Calculated properties

compound, symmetry, system, functional, remark, result, measured
Hf2MoSi6, C222, -, HSE06, -, DOS within ~0.2 eV of E_F 0.192 states/eV per atom, -
Zn2Si, Fm-3m, "(001) biaxial strain, ε = -2%", r²SCAN, -, "DOS within ~0.2 eV of E_F 0.191 states/eV per atom; average electron speed at the Fermi level 10.01 10⁵ m/s; strain energy per atom 3.533 meV/atom; average in-plane normal stress (+ tensile, − compressive) -2.153 GPa", -
InTe, Fm-3m, "+2.4% biaxial strain in the (111) plane, other dimensions held", TM, -, "DOS within ~0.2 eV of E_F 0.506 states/eV per atom; average electron speed at the Fermi level 9.078 10⁵ m/s; strain energy per atom 10.09 meV/atom; average in-plane normal stress (+ tensile, − compressive) 2.182 GPa", -
CeScSi, I4/mmm, -, r²SCAN, doubtful: the cell isn't fully relaxed, DOS within ~0.2 eV of E_F 1.393 states/eV per atom; spin polarization near the Fermi level 80.20 %; maximum local spin moment 1.153 μB, "CeScSi (P-1): ordered moment 1.51 μB (for Ce, 1.5 K, neutron powder diffraction)"
ZrWVN2, Cc, -, PBEsol, -, DOS within ~0.2 eV of E_F 0.494 states/eV per atom; arithmetic mean of the Voigt and Reuss shear moduli 134.2 GPa; Young's modulus (Voigt–Reuss–Hill average) 348.3 GPa; Poisson's ratio ν_H in the Hill approximation 0.298; longitudinal sound velocity v_l (polycrystalline) 6.767 km/s; aggregate shear-wave velocity V_S 3.628 km/s, -
L10 VIr, -, "(100) biaxial strain, ε = -0.5%", revTPSS, -, "DOS within ~0.2 eV of E_F 1.046 states/eV per atom; average electron speed at the Fermi level 4.558 10⁵ m/s; strain energy per atom 1.447 meV/atom; average in-plane normal stress (+ tensile, − compressive) -3.161 GPa", -
NbSi3C4, P3m1, -, r²SCAN, -, DOS within ~0.2 eV of E_F 0.297 states/eV per atom, -
Ca2Rh3Sb, R-3m, -, r2SCAN+D3(BJ), -, DOS within ~0.2 eV of E_F 0.519 states/eV per atom, -
Ag4Si, Cmmm, -, r2SCAN+SOC, -, DOS within ~0.2 eV of E_F 0.335 states/eV per atom, -
NiAs-type AlAs, P6_3/mmc, -, LDA, -, DOS within ~0.2 eV of E_F 0.206 states/eV per atom; average electron speed at the Fermi level 6.687 10⁵ m/s; energy relative to zinc blende 185.3 meV/atom, -
AlNiP, P6_3/mmc, at the lattice parameters of MgNiP, LDA (VWN), -, DOS within ~0.2 eV of E_F 0.520 states/eV per atom; maximum local spin moment 0.000 μB, -
HfPdAgGa, F-43m, -, HSE06, -, DOS within ~0.2 eV of E_F 0.271 states/eV per atom; average electron speed at the Fermi level 6.772 10⁵ m/s; arithmetic mean of the Voigt and Reuss shear moduli 18.25 GPa; Young's modulus (Voigt–Reuss–Hill average) 52.53 GPa; elastic tensor component C11 145.0 GPa; elastic tensor component C12 143.9 GPa, -
Si2CGe, Pmm2, -2.25% [010] uniaxial strain, optB86b-vdW, -, DOS within ~0.2 eV of E_F 0.082 states/eV per atom; uniaxial tensile stress (negative in compression) -4.014 GPa, -
CuPt2Si, C2/m, -, HSE06, -, DOS within ~0.2 eV of E_F 0.184 states/eV per atom, -
LuRu2RhB2, Cmmm, -, revTPSS, -, DOS within ~0.2 eV of E_F 0.517 states/eV per atom, -
BaRhSi3, I4mm, -, LDA, -, DOS within ~0.2 eV of E_F 0.360 states/eV per atom, -
MoRu2Ni, P-6m2, at p = 4.5 GPa, HSEsol, -, DOS within ~0.2 eV of E_F 0.882 states/eV per atom; average electron speed at the Fermi level 4.019 10⁵ m/s, -
IrCu3, Pmm2, -, WC, -, DOS within ~0.2 eV of E_F 0.686 states/eV per atom, -
LaRh3Al2, P6/mmm, -, r²SCAN, -, DOS within ~0.2 eV of E_F 0.509 states/eV per atom; direction-averaged ω_p 5.403 eV; in-plane Drude plasma frequency 3.411 eV; intraband plasma frequency ω_p (E ∥ c) 8.020 eV; directionally averaged resistivity–mean free path product 11.26 10⁻¹⁶ Ω m²; in-plane ρλ product 23.73 10⁻¹⁶ Ω m², -
Ba2Mg3In, R-3m, at the lattice parameters of Ba2Mg3Al, HSE06, -, DOS within ~0.2 eV of E_F 0.724 states/eV per atom, -
LaTiCu2Ga, I-4m2, -, HISS, doubtful: it relaxed to a cell whose proportions differ from the given one's by over 8%, DOS within ~0.2 eV of E_F 0.451 states/eV per atom, -
Sc2HfAu, P4/mmm, at the lattice parameters of Sc2HfCu, r²SCAN, -, DOS within ~0.2 eV of E_F 0.955 states/eV per atom; average electron speed at the Fermi level 2.990 10⁵ m/s, -
Ba2SrCd2, P-3m1, on the lattice of Ba2SrIn2, vdW-DF3-opt2, -, DOS within ~0.2 eV of E_F 1.262 states/eV per atom, -
W2B, I4/mcm, +3% [100] uniaxial strain, PBEsol, -, DOS within ~0.2 eV of E_F 0.590 states/eV per atom; strain energy per atom 14.14 meV/atom; uniaxial tensile stress (negative in compression) 11.90 GPa, -